We ran PBE+D3(BJ) on TaMoS4 in No. 6 (+2.4% biaxial strain in the (001) plane, other dimensions held) and found that its calculated energy band gap is 0.00 eV.

When GeHf3O8 in Cmmm is calculated with PET-OMat-S (machine-learned potential), the volume is 12.0 Å^3/atom.

When TiTaO4 in Cmmm (at 7.5 GPa) is calculated with PBEsol, the longest O–X distance (X = first-shell neighbor) is 2.012 angstrom and the dilatation ΔV/V is -3.076 %.

When SrZrN2 in R-3m is calculated with revPBE, the calculated min. direct gap is 0.781 eV.

We ran SevenNet-0 (machine-learned potential) on MgSnGe2N4 in No. 8 and found that its heat of formation is -0.11 eV per atom.

When ZrGeSi4N8 in No. 6 is calculated with SevenNet-l3i5+D3(BJ) (machine-learned potential) (remark: without LO-TO splitting), the ω_max(Γ) is 1032 1/cm.

We ran WC on BaCaZr2O6 in Cmmm and found that its hole effective mass mh* harmonically averaged over directions is 1.253 m₀.

When CaCrO4 in I41/amd (+1.5% biaxial strain in the (001) plane, other dimensions held) is calculated with PBE, the ε(0) is 9.5.

We ran PET-OMAD-S+D3(BJ) (machine-learned potential) on CuSbCl4 in C2/m and found that its volume is 22.6 Å^3/atom.

When LiInTe2 (lithium indium telluride) in No. 160 is calculated with rev-vdW-DF2 (remark: without LO-TO splitting), the ω_max(Γ) is 371 1/cm.

When PdIn2Cu3Sn2 in Pm is calculated with PBE, the volume is 19.4 Å^3/atom.

When CuAlAs2P2 in No. 5 (-1.5% biaxial strain in the (001) plane) is calculated with PBEsol, the lattice parameter a is 10.05 angstrom, the lattice parameter b is 4.103 angstrom, the lattice parameter c is 6.931 angstrom, the calculated density is 4.609 g/cm^3, the mean nearest-neighbour (NN) spacing is 2.318 angstrom and the shortest bond length from As to its first coordination sphere is 2.326 angstrom.

When CsKHCl in No. 99 (+2.4% uniaxial strain along [001]) is calculated with r2SCAN (remark: doubtful), the hole effective mass mh* harmonically averaged over directions is 1.202 m₀.

We ran PET-MAD-S 1.6 (machine-learned potential) on GaPO4 (gallium phosphate) in No. 82 and found that its volume is 14.8 Å^3/atom. In experiments on GaPO4 (P3121), the volume is 12.74 Å³/atom (293 K, diffraction).

We ran PBE on ordered Ta0.5Nb0.5P in No. 44 and found that its longest Ta–X distance (X = first-shell neighbor) is 2.545 angstrom.

When LaBi2FeO6 in R3 (at 20 GPa) is calculated with PBEsol, the calculated energy band gap is 0.78 eV.

When Au2PbS3 in No. 9 is calculated with PBE, the hole effective mass mh* harmonically averaged over directions is 0.386 m₀.

When a 2D form of WSe2 (tungsten diselenide) (on the lattice of WS2) is calculated with PBE, the lowest Γ-point phonon frequency excluding acoustic modes (imaginary reported as negative) is 170.4 1/cm.

We ran SevenNet-0 (machine-learned potential) on CeRu2Si2 in No. 139 (-1.5% biaxial strain in the (001) plane, other dimensions held) and found that its energy difference ΔE with respect to the unstrained lattice is 8.590 meV/atom and its average in-plane stress (tensile positive) is -5.479 GPa.

We ran PET-OMat-S (machine-learned potential) on ordered Sc0.25Ga0.25Al0.5N in No. 8 and found that its heat of formation is -1.21 eV per atom.

We ran PBEsol on FeCo8Ni in No. 156 and found that its volume is 10.4 Å^3/atom.

When La2NiHfO6 in No. 123 is calculated with PBEsol, the volume is 12.6 Å^3/atom.

When Ta3Al3C5 in No. 194 is calculated with PET-OMat-S (machine-learned potential), the volume is 11.3 Å^3/atom.

When CdMg3O4 in Pm is calculated with PET-OMat-S (machine-learned potential), the volume is 13.3 Å^3/atom.